PBE gives rhombohedral Al2 Bi1 Sb1 (R3m) a calculated maximum bandgap in the neighbourhood of the Fermi energy of 0.615 eV and a calculated energy of the lowest unoccupied state relative to the highest occupied state of 0.615 eV.

r²SCANh gives cubic Mg16 N1 O15 (Im-3m) a calculated maximum bandgap in the neighbourhood of the Fermi energy of 5.149 eV, a calculated energy of the lowest unoccupied state relative to the highest occupied state of 0.000 eV and a maximum site-projected spin moment of 0.500 μ_B.

HSE06+D3(BJ) predicts that a neutral Zn vacancy in Mg3ZnO4 (R-3m) (32-atom cell) has a calculated maximum bandgap in the neighbourhood of the Fermi energy of 4.546 eV, a calculated energy of the lowest unoccupied state relative to the highest occupied state of 0.000 eV, a net spin magnetization integrated over the cell of 2 μ_B and a maximum site-projected spin moment of 0.253 μ_B.

r2SCAN predicts that a neutral Ag-on-Na antisite (Ag_Na) (site 1 of 2) in orthorhombic Ag1 Na3 S2 (Ibam) (24-atom cell) has a calculated maximum bandgap in the neighbourhood of the Fermi energy of 2.322 eV and a calculated energy of the lowest unoccupied state relative to the highest occupied state of 2.322 eV.

PBEsol predicts that Ti at the Ta position (Ti_Ta) in 6H-Ba4Ta2O9 (P6_3/m) (1 in 4) has a calculated maximum bandgap in the neighbourhood of the Fermi energy of 3.987 eV and a calculated energy of the lowest unoccupied state relative to the highest occupied state of 0.000 eV.

HSE06@PBE gives orthorhombic silica (Ima2) a calculated maximum bandgap in the neighbourhood of the Fermi energy of 7.456 eV and a calculated energy of the lowest unoccupied state relative to the highest occupied state of 7.456 eV. Experiment gives SiO2 (amorphous) a band gap of 8.8 eV (photoconductivity threshold taken as the gap).

PBE gives Ga at the Si position (Ga_Si) (next to 4 Ge) in monoclinic Ge2 Si3 (C2/m) (1 in 18) (remark: doubtful: the k-points may have missed a band edge, or a crossing of bands) a calculated maximum bandgap in the neighbourhood of the Fermi energy of 0.388 eV.

optB88-vdW gives rhombohedral Pb2 S1 Se1 (R-3m) a calculated maximum bandgap in the neighbourhood of the Fermi energy of 0.625 eV and a calculated energy of the lowest unoccupied state relative to the highest occupied state of 0.625 eV. In the lab, PbS0.5Se0.5 (alloy, Fm-3m) shows a band gap of 0.33 eV (300 K).

PBEsol gives Co substituting for Au (site 1 of 2) in Cs4AgAu3O4 (Fmm2) (1 in 9) a calculated maximum bandgap in the neighbourhood of the Fermi energy of 0.747 eV and a calculated energy of the lowest unoccupied state relative to the highest occupied state of 0.335 eV.

PBE predicts that I substituting for Se in Zn2SSe (P3m1) (under +1% of biaxial strain in the (0001) plane, 11.1% I) has a calculated maximum bandgap in the neighbourhood of the Fermi energy of 1.372 eV and a calculated energy of the lowest unoccupied state relative to the highest occupied state of 0.000 eV.

HSE06@PBE gives monoclinic Al2 As3 Ga1 (Cm) a calculated maximum bandgap in the neighbourhood of the Fermi energy of 2.066 eV and a calculated energy of the lowest unoccupied state relative to the highest occupied state of 2.066 eV.

HSE06 predicts that In4AlAs5 (Cm) has a calculated maximum bandgap in the neighbourhood of the Fermi energy of 0.930 eV and a calculated energy of the lowest unoccupied state relative to the highest occupied state of 0.930 eV.

PBE predicts that wurtzite CdTe (P63mc) has a calculated maximum bandgap in the neighbourhood of the Fermi energy of 0.886 eV and a calculated energy of the lowest unoccupied state relative to the highest occupied state of 0.886 eV. Measurements on CdTe (P63mc) find a band gap of 1.47 eV (film, UV-Vis absorption).

optB88-vdW gives hexagonal Ga2 In1 N3 (P6_3mc) a calculated maximum bandgap in the neighbourhood of the Fermi energy of 0.564 eV and a calculated energy of the lowest unoccupied state relative to the highest occupied state of 0.564 eV.

r2SCAN gives a neutral Si vacancy (V_Si) (site 1 of 2) in monoclinic Ge1 O8 Si3 (P2/m) (48-atom cell) (remark: doubtful: the moment doesn't fit the electron count, so bands are partly filled on this k-mesh) a calculated maximum bandgap in the neighbourhood of the Fermi energy of 4.438 eV and a calculated energy of the lowest unoccupied state relative to the highest occupied state of 0.000 eV.

PBEsol gives a neutral Cu interstitial (Cu_i) in ilmenite-type lithium niobate (R-3) (40-atom cell) a calculated maximum bandgap in the neighbourhood of the Fermi energy of 1.363 eV and a calculated energy of the lowest unoccupied state relative to the highest occupied state of 0.000 eV. In experiments on undoped LiNbO3 (R3c), the optical gap is 3.78 eV (single crystal, indirect, non-reduced crystal, optical absorption).